Calculated properties

cubic NiRhAs (space group F$\bar{4}$3m) was studied in DFT-HSE06 (remark: doubtful: it includes the strain energy of another functional's geometry), where its formation energy equals -0.5 eV/atom.

tetragonal Ru$_{2}$NbTi (space group P4/mmm) (+1.2% [100]/[001] shear strain) was studied in DFT-PBEsol, where its lowest zone-center optical phonon frequency (negative if imaginary) equals 113.0 cm^-1.

Al6PAs3Sb2 (space group P3m1) was studied in DFT-r2SCAN, where its electron effective mass equals 0.18 mₑ.

tetragonal In$_{2}$Au (space group P4/mmm) (in the unit cell of PdIn$_{2}$) was studied in optB88-vdW, where its density of states N(E) averaged over approximately E$_{F}$ ± 0.2 eV equals 0.299 states/eV per atom.

Within DFT-HSE06, hexagonal aluminium antimonide (space group P6$_{3}$/mmc) (under biaxial strain of +2% in the (0001) plane) is found to have a density of states N(E) averaged over approximately E$_{F}$ ± 0.2 eV of 0.282 states/eV per atom, an average v$_{F}$ of 8.636 10⁵ m/s and an avg. in-plane stress (+ = tension) of 1.333 GPa.

rhombohedral SrRaBr$_{4}$ (space group R$\bar{3}$m) (under biaxial strain of +1% in the (0001) plane) was studied in DFT-r2SCAN, where its strain perpendicular to the (0001) plane equals -1.193 %.

Within PET-OMAD-S (machine-learned potential), orthorhombic Mo$_{5}$Sc (space group Cmmm) is found to have a G$_{VRH}$ of 78.42 GPa, a modulus of elasticity (Hill average) of 208.5 GPa, a ν$_{VRH}$ of 0.329, a polycrystalline P-wave velocity of 5.784 km s⁻¹, a transverse acoustic velocity v$_{T}$ in polycrystalline form of 2.919 km s⁻¹ and a Debye characteristic temperature from elastic data of 388.5 K.

NaAgPtCl6 (space group P312) was studied in DFT-HSE06 (remark: without LO-TO splitting), where its ω$_{max}$(Γ) equals 343 cm^-1.

orthorhombic perovskite barium titanium oxide was studied in PET-OMat-S (machine-learned potential), where its atomic volume equals 14 A^3/atom. Experimentally, BaTiO3 (Amm2) has a volume of 12.85 Å³/atom (diffraction).

orthorhombic TaBaN$_{3}$ (space group Cmcm) was studied in HSE12s, where its hole effective mass (harmonic mean over directions) equals 0.745 mₑ and its highest zone-center phonon frequency of the computed cell equals 1219 cm^-1.

orthorhombic vanadium(II) sulfide (space group Pnma) was studied in DFT-HSE06 (remark: without LO-TO splitting), where its ω$_{max}$(Γ) equals 419 cm^-1.

Ta4C2PS (space group P-6m2) was studied in SOGGA11, where its formation energy equals -1.0 eV/atom.